Simulation summary

ZrIn2F6 [C2/m, monoclinic] (-2% uniaxial strain along [100]) was studied in DFT-PBEsol, where its static dielectric constant κ equals 24.0. Within DFT-r2SCAN, orthorhombic tridymite (silica) [C222_1, orthorhombic] is found to have a static dielectric constant κ of 3.9. Measurements on SiO2 (amorphous) find a static permittivity of 3.9 (298 K). Within DFT-PBEsol, CdP2O6 [P-31m] is found to have a static dielectric constant κ of 10.1. Within DFT-PBEsol, strontium gallate [Fd-3m, cubic] is found to have a static dielectric constant κ of 12.7. As measured, SrGa2O4 (phase not stated) has a static permittivity of 9.2 (ceramic, at microwave frequency, sintered at 1275 C). Within DFT-PBEsol, zinc aluminate spinel (-3% biaxial strain in the (110) plane, other dimensions held) is found to have a static dielectric constant κ of 8.1. In experiments on unstrained ZnAl2O4 (Fd-3m), the static permittivity is 8.5 (microwave dielectric measurement). Within DFT-PBEsol, Mg2HgZnS4 [P-4m2] is found to have a static dielectric constant κ of 10.2. Within DFT-PBEsol, B4P2AsSb [P-4m2, tetragonal] (remark: doubtful) is found to have a static dielectric constant κ of 10.6. Within DFT-PBEsol, PbCuAsO4 [P-1, triclinic] (-0.75% biaxial strain in the (001) plane) is found to have a static dielectric constant κ of 13.5. Within DFT-PBEsol, Sn2PtFeNb2 [I-42d, tetragonal] (remark: doubtful) is found to have a static dielectric constant κ of 39.2. Within DFT-PBEsol, Ca2SrSe3 [P-3m1, trigonal] is found to have a static dielectric constant κ of 11.9. Within DFT-PBEsol, sodium thioarsenate [Pmn2_1, orthorhombic] is found to have a static dielectric constant κ of 6.0. NaAuCdSiS2Se2 [P1] (on the lattice of NaAgCdSiS2Se2) was studied in DFT-r2SCAN, where its static dielectric constant κ equals 9.1. Within DFT-PBEsol, CaLi2Na2P2 [R-3m, rhombohedral] (-2.4% uniaxial strain along [1-100]) (remark: doubtful) is found to have a static dielectric constant κ of 15.7. CaFe2O4-type strontium indate (-0.8% biaxial strain in the (001) plane) was studied in DFT-PBEsol, where its static dielectric constant κ equals 14.0. As measured, unstrained SrIn2O4 (Pnma) has a static permittivity of 11.2 (polycrystal, infrared reflectivity). InHOSe [P2_1/m, monoclinic] was studied in DFT-PBEsol (remark: doubtful), where its static dielectric constant κ equals 11.0. LiTiRhPb [F-43m] (-0.5% uniaxial strain along [001]) was studied in DFT-PBEsol, where its static dielectric constant κ equals 35.9. Sr2TeH2 [I4/mmm, tetragonal] was studied in DFT-r2SCAN, where its static dielectric constant κ equals 12.3. delafossite silver aluminate [R-3m, rhombohedral] (+2.4% biaxial strain in the (10-10) plane) was studied in DFT (LDA), where its static dielectric constant κ equals 10.7. Within DFT-PBEsol, NbRhGe [F-43m] (+1.5% uniaxial strain along [110], other dimensions held) (remark: doubtful) is found to have a static dielectric constant κ of 31.8. Zn2CdBeS4 [R3m, rhombohedral] (-1.5% biaxial strain in the (0001) plane) was studied in DFT-PBEsol, where its static dielectric constant κ equals 9.0. Within DFT-PBEsol, ZrTl2F6 [P-3m1, trigonal] (at 2.5 GPa) is found to have a static dielectric constant κ of 21.8. Sn3CdCaO8 [Cm, monoclinic] (on the lattice of SrCaSn3O8) was studied in DFT-PBEsol, where its static dielectric constant κ equals 12.2. NaCs2SbSe4 [I-42m, tetragonal] was studied in DFT-r2SCAN, where its static dielectric constant κ equals 7.2. Within DFT-PBEsol, Hf2GeN4 [I-42d, tetragonal] (-2.4% uniaxial strain along [001]) is found to have a static dielectric constant κ of 31.3.